{"formula": "Ca4HgO5", "sg": "I4/m", "xc": "TPSSh", "calculated energy band gap [eV]": 1.93}
{"formula": "CaBiSe3", "sg": "C2/m", "xc": "HSE", "V/N [A^3/atom]": 31.5}
{"formula": "BeZn2S2Se", "sg": "P3m1", "xc": "PET-MAD-S 1.6 (machine-learned potential)", "formation energy per atom [eV per atom]": -0.98}
{"formula": "K4NiSb2S8", "sg": "P-1", "case": "on the lattice of K4NiP2S8", "xc": "HISS+SOC", "calculated energy band gap [eV]": 3.41}
{"formula": "WAlO4", "sg": "P2_1/c", "xc": "r²SCAN", "shortest distance between tungsten and a neighbouring atom [Å]": 1.939}
{"formula": "LiHSe", "sg": "Ama2", "xc": "optPBE-vdW", "frequency of the lowest Γ-point optical mode (negative values denote imaginary frequencies) [cm⁻¹]": 80.34}
{"formula": "KGeBi", "sg": "R3m", "xc": "GGA-PBEsol", "incompressibility [GPa]": 25}
{"formula": "Pb2CuAuO4", "sg": "P4/mmm", "xc": "r²SCAN", "remark": "without LO-TO splitting", "highest phonon wavenumber at q = 0 (without LO–TO splitting) [cm⁻¹]": 669}
{"formula": "MgPtNiAl", "sg": "F-43m", "xc": "GGA-PBEsol", "frequency of the lowest Γ-point optical mode (negative values denote imaginary frequencies) [cm⁻¹]": 130.6}
{"formula": "ZnCd3SeTe3", "sg": "R3m", "xc": "r²SCAN", "frequency of the lowest Γ-point optical mode (negative values denote imaginary frequencies) [cm⁻¹]": 24.34}
{"formula": "Sc2NbVO7", "sg": "Cm", "xc": "PBEsol+SOC", "largest on-site spin moment [μB]": 1.592, "largest absolute orbital contribution to an atom's magnetic moment [μB]": 0.044}
{"formula": "W3Rh", "sg": "Fm-3m", "xc": "HISS", "frequency of the lowest Γ-point optical mode (negative values denote imaginary frequencies) [cm⁻¹]": -124.5}
{"formula": "ordered Ga0.5Al0.5P", "sg": "P-4m2", "case": "+3% uniaxial strain along [100]", "xc": "PBEsol+D3(BJ)", "V/N [A^3/atom]": 20.4}
{"formula": "CdAg", "sg": "I41/amd", "case": "on the lattice of AuAg", "xc": "r²SCAN", "avg. NN distance r_NN [Å]": 2.905, "average distance from the Cd site to its 12 nearest neighbors [Å]": 2.908}
{"formula": "Sn2HfGeN4", "sg": "Cm", "xc": "GGA-PBEsol", "remark": "without LO-TO splitting", "highest phonon wavenumber at q = 0 (without LO–TO splitting) [cm⁻¹]": 777}
{"formula": "L12 TiIr3", "sg": "Pm-3m", "case": "+2% biaxial strain in the (001) plane", "xc": "GGA-PBEsol", "V/N [A^3/atom]": 14.4, "measured": "unstrained TiIr3 (Pm-3m): volume = 14.21 Å³/atom (diffraction)"}
{"formula": "BaPdHgGa", "sg": "R3m", "xc": "HSE", "formation energy per atom [eV per atom]": -0.59}
{"formula": "gray As", "sg": "R-3m", "xc": "DFT-LDA", "mean density of states in a window of roughly ±0.2 eV centred on E_F [states/eV per atom]": 0.051}
{"formula": "BaIr", "sg": "R-3m", "case": "at 2 GPa", "xc": "r²SCAN", "remark": "doubtful: the run may have ended in a false, metastable or unconverged electronic or spin state", "magnetization M [μB/atom]": 0.45}
{"formula": "full-Heusler Co2MnGa", "case": "+1.6% uniaxial strain along [110], other dimensions held", "xc": "r²SCAN", "frequency of the lowest Γ-point optical mode (negative values denote imaginary frequencies) [cm⁻¹]": 212.0}
{"formula": "AgCuSc2Se4", "sg": "I-42m", "xc": "GGA-PBEsol", "ε_∞ (isotropic average)": 8.392, "static refractive index n(0) averaged over directions": 2.897}
{"formula": "ZrNbAs2", "sg": "P6_3mc", "xc": "r2SCAN+D3(BJ)", "calculated energy band gap [eV]": 0.00}
{"formula": "Hf4Nb4ZnIn", "sg": "Cmmm", "xc": "MACE-MPA-0 (machine-learned potential)", "aggregate shear-wave velocity V_S [km s⁻¹]": 1.891, "elastic-constant Debye temperature T_D [K]": 234.2}
{"formula": "K3P", "sg": "P63/mmc", "case": "+3.6% biaxial strain in the (0001) plane", "xc": "HSE", "calculated direct band gap [eV]": 0.720}